Computed values

rhombohedral TiCrC2 (space group #166)
functional: r2SCAN
remark: the magnetic order is undecided
largest atomic moment: 1.77 μB
magnetisation: 0.55 T
size of the spin polarisation at Fermi level: 71 %
lead of parallel spins over the best other order: 1 meV per magnetic atom

monoclinic Ba8Cu4(AsO4)7(PO4) (space group #6)
functional: r2SCAN+U
largest atomic moment: 0.71 μB
magnetisation: 0.00 T
lead of parallel spins over the best other order: -10 meV per magnetic atom

4H-NbSe2 (space group P-6m2)
functional: r2SCAN+rVV10
remark: the magnetic order is undecided
largest atomic moment: 0.55 μB
magnetisation: 0.15 T
size of the spin polarisation at Fermi level: 64 %
lead of parallel spins over the best other order: 2 meV per magnetic atom

monoclinic FeAs3 (space group #15)
functional: r2SCAN
largest atomic moment: 1.04 μB
magnetisation: 0.00 T
lead of parallel spins over the best other order: -35 meV per magnetic atom

monoclinic Ni11Mn3O16 (space group #12)
functional: r2SCAN+U
largest atomic moment: 4.17 μB
magnetisation: 0.36 T
lead of parallel spins over the best other order: -89 meV per magnetic atom

cubic KPtO3 (space group #201)
functional: r2SCAN
largest atomic moment: 0.33 μB
magnetisation: 0.16 T
size of the spin polarisation at Fermi level: 85 %
lead of parallel spins over the best other order: 5 meV per magnetic atom

orthorhombic Zr3Nb2MnGe3 (space group #71)
functional: r2SCAN
largest atomic moment: 3.50 μB
magnetisation: 0.02 T
size of the spin polarisation at Fermi level: 1 %
lead of parallel spins over the best other order: -97 meV per magnetic atom

Sr3Cr2Ge3O12 (space group Ia-3d)
functional: r2SCAN+rVV10
largest atomic moment: 2.44 μB
magnetisation: 0.00 T
lead of parallel spins over the best other order: -3 meV per magnetic atom

Sr7Cu16SnO24 (space group Pmm2)
functional: r2SCAN+U
largest atomic moment: 0.59 μB
magnetisation: 0.00 T

hexagonal BaYO2 (space group #194)
functional: r2SCAN+rVV10
remark: the magnetic order is undecided
largest atomic moment: 0.16 μB
magnetisation: 0.11 T
size of the spin polarisation at Fermi level: 4 %

trigonal GdIn13Se21 (space group #143)
functional: r2SCAN+rVV10
remark: the magnetic order is undecided
largest atomic moment: 6.98 μB
magnetisation: 0.09 T
lead of parallel spins over the best other order: 0.0 meV per magnetic atom

monoclinic Sc16Pt7Ge8 (space group #6)
functional: r2SCAN
remark: the magnetic order is undecided
largest atomic moment: 0.17 μB
size of the spin polarisation at Fermi level: 17 %
lead of parallel spins over the best other order: 0.0 meV per magnetic atom

orthorhombic TiNiB3 (space group #63)
functional: r2SCAN
remark: the magnetic order is undecided
largest atomic moment: 0.23 μB
magnetisation: 0.09 T
size of the spin polarisation at Fermi level: 20 %
lead of parallel spins over the best other order: 1 meV per magnetic atom

cubic NbIn7Sb8 (space group #216)
functional: r2SCAN+rVV10
largest atomic moment: 1.29 μB
magnetisation: 0.00 T
lead of parallel spins over the best other order: -19 meV per magnetic atom

trigonal Cr2ZrTe4 (space group #164)
functional: r2SCAN+rVV10
largest atomic moment: 3.30 μB
magnetisation: 0.42 T
size of the spin polarisation at Fermi level: 31 %
lead of parallel spins over the best other order: 6 meV per magnetic atom

orthorhombic CoNi4Sb4Te (space group #63)
functional: r2SCAN
largest atomic moment: 1.45 μB
magnetisation: 0.00 T
size of the spin polarisation at Fermi level: 0.00 %
lead of parallel spins over the best other order: -13 meV per magnetic atom

K2Ag8MnAl5F28 (space group P2)
functional: r2SCAN+rVV10
remark: the magnetic order is undecided
largest atomic moment: 3.30 μB
magnetisation: 0.08 T
lead of parallel spins over the best other order: 0.0 meV per magnetic atom

CsCoGeO4 (space group Pna21)
functional: r2SCAN+U
largest atomic moment: 2.86 μB
magnetisation: 0.00 T
lead of parallel spins over the best other order: -8 meV per magnetic atom

monoclinic CoFeSi2O6 (space group #14)
functional: r2SCAN+U
largest atomic moment: 3.38 μB
magnetisation: 0.00 T
lead of parallel spins over the best other order: -2 meV per magnetic atom

triclinic Zn12AuHf11O36 (space group #1)
functional: HSE06
remark: the magnetic order is undecided
largest atomic moment: 0.37 μB
magnetisation: 0.02 T

hexagonal TiFeSi (space group #189)
functional: r2SCAN+rVV10
largest atomic moment: 1.97 μB
magnetisation: 0.00 T
size of the spin polarisation at Fermi level: 0.00 %

VMoO5 (space group Pnma)
functional: r2SCAN
largest atomic moment: 0.47 μB
magnetisation: 0.00 T
lead of parallel spins over the best other order: -2 meV per magnetic atom
expt.: VMoO5 (P4/n): ordered moment = 0.41 μB (for V, 2 K, neutron powder diffraction)

rhombohedral Au3Ti6N4 (space group #160)
functional: r2SCAN
remark: the magnetic order is undecided
largest atomic moment: 0.38 μB
magnetisation: 0.00 T
size of the spin polarisation at Fermi level: 0.00 %
lead of parallel spins over the best other order: -3 meV per magnetic atom

monoclinic Co35BO35N (space group #6)
functional: r2SCAN+U
largest atomic moment: 2.46 μB
magnetisation: 0.00 T
lead of parallel spins over the best other order: -59 meV per magnetic atom

triclinic NaCa15Ir8Ta8O48 (space group #1)
functional: r2SCAN
remark: the magnetic order is undecided
largest atomic moment: 0.07 μB
magnetisation: 0.01 T
size of the spin polarisation at Fermi level: 53 %
lead of parallel spins over the best other order: 1 meV per magnetic atom

hexagonal Ba5As3 (space group #193)
functional: r2SCAN+rVV10
remark: the magnetic order is undecided
largest atomic moment: 0.06 μB
magnetisation: 0.04 T

monoclinic Sn6Nb5Se16 (space group #5)
functional: r2SCAN+rVV10
largest atomic moment: 0.52 μB
magnetisation: 0.00 T
size of the spin polarisation at Fermi level: 0.00 %
lead of parallel spins over the best other order: -9 meV per magnetic atom

orthorhombic EuICl (space group #59)
functional: r2SCAN+rVV10
remark: the magnetic order is undecided
largest atomic moment: 6.88 μB
magnetisation: 0.69 T
lead of parallel spins over the best other order: 0.0 meV per magnetic atom

CuF2 (space group Fmm2)
functional: HSE06+D3
largest atomic moment: 0.81 μB
magnetisation: 0.00 T
lead of parallel spins over the best other order: -6 meV per magnetic atom
expt.: CuF2 (monoclinic distorted rutile, P21/c): ordered moment = 0.75 μB (for Cu, neutron powder diffraction)

hexagonal CoNiSi (space group #194)
functional: r2SCAN
largest atomic moment: 1.38 μB
magnetisation: 0.00 T
size of the spin polarisation at Fermi level: 0.00 %
lead of parallel spins over the best other order: -62 meV per magnetic atom

tetragonal SrLa2Cu2O7 (space group #139)
functional: r2SCAN
largest atomic moment: 0.68 μB
magnetisation: 0.00 T
lead of parallel spins over the best other order: -64 meV per magnetic atom

rhombohedral Sr4MnO6 (space group #167)
functional: PBEsol
largest atomic moment: 2.39 μB
magnetisation: 0.00 T
lead of parallel spins over the best other order: -5 meV per magnetic atom